{"compound": "tetragonal ZnYAsO", "space_group": "P4/nmm", "system": "Li atom occupying a Zn lattice site", "method": "DD-RSH-CAM", "trap level Et − Ev (−/0) [eV]": 0.00, "trap depth Ec − Et (−/0) [eV]": 1.86}
{"compound": "η-Zn2Mg", "system": "(10-10) face, a half-occupied layer of Zn termination above 2 Zn and Mg2Zn", "method": "r²SCAN", "out-of-plane displacement of outer zinc atoms (positive away from the slab centre) [Å]": -0.23}
{"compound": "SbAs3Te6", "space_group": "P21/m", "system": "(10-2) surface, ending in Te over SbTe", "method": "r²SCAN+rVV10", "γ_surf [J m-2]": 0.19}
{"compound": "monoclinic hafnium dioxide", "space_group": "P2_1/c", "system": "Si atom occupying a Hf lattice site adjacent to interstitial F", "method": "r²SCAN", "remark": "the host may rearrange around Si_Hf–F_i(0); Si_Hf–F_i can rearrange into a lower defect; the host may rearrange around F_i(0); F_i can rearrange into a lower defect", "binding energy of the complex ((Si_Hf–F_i)^0 from Si_Hf^0 + F_i^0, positive means attraction) [eV]": 0.91}
{"compound": "triclinic Bi3SbO7", "space_group": "P-1", "method": "r²SCAN", "volume per atom [Å³ per atom]": 15.0, "lab value": "volume = 14.88 Å³/atom (diffraction)"}
{"compound": "rhombohedral Mn3Na2Cl8", "space_group": "R-3m", "system": "(11-23) face, 0.5 Cl (out of 2 Cl) termination above a half-occupied layer of Mn, 1.5 Cl (out of 2 Cl) and Cl", "method": "r²SCAN+U", "site-projected magnetic moment of the outermost Mn atoms [μB]": 4.34}
{"compound": "zinc(II) oxide", "system": "Li atom occupying a Zn lattice site adjacent to a N atom occupying an O lattice site", "method": "r²SCAN", "remark": "at or just beyond a band edge in HSE06", "trap level Et − Ev (2−/−) [eV]": 1.84}
{"compound": "triclinic C6H6CdN10O2S", "space_group": "P-1", "system": "(102) face, N termination above C2H2N", "method": "r²SCAN+rVV10", "γ_surf [J m-2]": 0.37}
{"compound": "chalcopyrite SnMgAs2", "space_group": "I-42d", "system": "Al atom occupying a Sn lattice site", "method": "HSE", "trap level Et − Ev (−/0) [eV]": 0.03, "trap depth Ec − Et (−/0) [eV]": 1.27}
{"compound": "sinoite (disilicon dinitride oxide)", "system": "interstitial Mo, in the growth regime where the defect forms most readily", "method": "r²SCAN with HSE06 band edges", "remark": "further charges may be stable", "formation energy at the VBM for charge state +4 [eV]": -0.27, "formation energy at the VBM for charge state +3 [eV]": -0.77, "formation energy at the VBM for charge state +2 [eV]": 0.41, "formation energy at the VBM for charge state +1 [eV]": 3.53, "formation energy at the VBM for charge state 0 [eV]": 6.50, "formation energy at the VBM for charge state -1 [eV]": 10.74}
{"compound": "MgGaF5", "space_group": "C2221", "system": "Sn on Ga's site, in the growth that favours it most", "method": "r²SCAN with HSE06 band edges", "defect formation energy at mid-gap [eV]": -0.22}
{"compound": "InP", "system": "V migration by the interstitial mechanism, zinc-blende, charge +3, unpaired electrons: 2", "method": "r²SCAN", "remark": "The program warned of excitonic_instability at the lowest form or on the highest hop, so an electronic state may not be the lowest", "three-dimensional diffusion barrier [eV]": 1.23}